Formula & Space group & System & Method & Remark & Result & observed \\
\hline
β-TaNO & P21/c & at 5 GPa & r2SCAN & - & average electron effective mass 0.85 m₀ & - \\
Li2NbVS4 & P-6m2 & - & PET-OMat-S (machine-learned potential) & without LO-TO splitting & maximum zone-center phonon frequency (no LO-TO splitting) 411 cm-1 & - \\
SnHgAg$_{2}$S$_{3}$Se & Pc, #7 & - & SevenNet-0 (machine-learned potential) & - & mean atomic volume 27 A^3/atom & - \\
SbO$_{2}$IF$_{8}$ & P2$_{1}$/c, #14 & under 8 GPa pressure & rVV10 & - & mean atomic volume 11 A^3/atom & SbO2IF8 (P21/c) at ambient pressure: volume = 14.60 Å³/atom (diffraction) \\
MoTi$_{3}$CN & Amm2, #38 & - & MACE-MPA-0 (machine-learned potential) & - & Hill shear modulus 98.41 GPa; polycrystalline Young's modulus (Hill) 257.6 GPa; Poisson's ratio (Voigt–Reuss–Hill average) 0.309; isotropic aggregate V$_{P}$ 7.785 km s⁻¹; transverse sound velocity v$_{t}$ of the polycrystalline aggregate 4.096 km s⁻¹; elastic Debye temperature θ$_{D}$ 587.1 K & - \\
RbGeBiI$_{6}$ & P312, #149 & - & MS0 & - & average electron effective mass 0.65 m₀ & - \\
MgZn5S4Te2 & R3 & - & PBEsol & - & mean atomic volume 23 A^3/atom & - \\
rutile VO$_{2}$ & - & -2.25% strain along [110], no Poisson relaxation & revTPSS & - & magnetic moment per atom 0.3 μ_B/atom & - \\
PbBi2S4 & R-3m & -1% biaxial strain in the (0001) plane & evGW@r2SCAN & - & calculated direct band gap 1.323 eV & - \\
CCl$_{3}$F$_{3}$Si & C2/m, #12 & - & rVV10 & - & directionally averaged hole effective mass (harmonic mean) 2.441 m₀ & - \\
Ni$_{3}$Co$_{3}$W$_{2}$ & R32, #155 & (0001) biaxial strain, ε$_{∥}$ = +2.25%, ε$_{⊥}$ = 0 & r2SCAN & - & mean nearest-neighbor separation 2.387 Å; shortest Co–X distance (X in the first shell) 2.334 Å; longest Co bond length in the first coordination shell 2.579 Å & - \\
In3AlP2Sb2 & Amm2 & - & PET-OMat-S (machine-learned potential) & - & mean atomic volume 30 A^3/atom & - \\